Q: What does DFT (PBE) give for BaPb [P21/m, No. 11]?
A: The theoretical band gap is 0.0 eV.

Task: estimate the HSE06@PBE result for the (11-20) surface of wurtzite MgO [P63mc] (9.9 Å film).
Answer: theoretical band gap 4.7 eV
In experiments on bulk MgO (magnesia, Fm-3m), the band gap is 7.8 eV.

Q: What does DFT (PBEsol) give for the (100) facet of TaGa2Al [I-4m2, No. 119] (d_slab = 5.7 Å)?
A: The theoretical band gap is 0.0 eV.

Task: estimate the DFT (PBE) result for the (11-20) surface of MgTiNi2Bi2 [R3m] (4.3 Å film).
Answer: theoretical band gap 0.3 eV

Q: What does HSE06@PBE give for the (11-20) facet of SnSiC2 [P3m1, No. 156] (d_slab = 8.4 Å)?
A: The theoretical band gap is 1.0 eV.

Q: What does HSE06@PBE give for an ultrathin sheet of InGaSeTe [P3m1, No. 156] (1-layer slab)?
A: The theoretical band gap is 1.0 eV.

Q: What does HSE03 give for the (100) surface of orthorhombic MgGeN2 [Pna21] (5.5 Å film)?
A: The theoretical band gap is 2.4 eV.
In the lab, MgGeN2 (Pna21) shows a band gap of 4.28 eV (film, optical transmittance).

Q: What does HSE06@PBE give for the (10-10) facet of 2H-silicon carbide [P63mc, No. 186] (5.4 Å layer with hydrogen surface passivation)?
A: The theoretical band gap is 4.5 eV.
Experiment gives bulk SiC (2H, P63mc) a band gap of 3.2 eV.

Task: estimate the DFT (PBEsol) result for Mg4AgAu3 [Im-3m].
Answer: theoretical band gap 0.0 eV

Task: estimate the DFT (PBE) result for orthorhombic tridymite (silica) [C2221, No. 20].
Answer: theoretical band gap 6.1 eV
When SiO2 (phase not stated) is measured, the band gap is 9.0 eV (300 K).

Task: estimate the HSE06 hybrid DFT result for the (10-10) surface of wurtzite CdS [P63mc] (14.3 Å film).
Answer: theoretical band gap 2.4 eV
As measured, bulk CdS (P63mc) has a band gap of 2.58 eV (at 1.3 K).

Q: What does r2SCAN+D3(BJ) give for the (010) facet of In2AlP3 [Cc, No. 9] (d_slab = 3.5 Å)?
A: The theoretical band gap is 2.6 eV.

Q: What does DFT (PBE) give for Zr2SiGe [Pmn21, No. 31]?
A: The theoretical band gap is 0.0 eV.

Q: What does WC give for diplatinum silicide [Pnma, No. 62]?
A: The theoretical band gap is 0.0 eV.

Q: What does DFT-LDA give for the (110) facet of L10 MgIn (d_slab = 9.3 Å)?
A: The theoretical band gap is 0.0 eV.

Q: What does DFT (PBEsol) give for a (110) slab of tin selenide (ca. 11 Å thick, outermost selenium exchanged for tellurium)?
A: The theoretical band gap is 0.0 eV.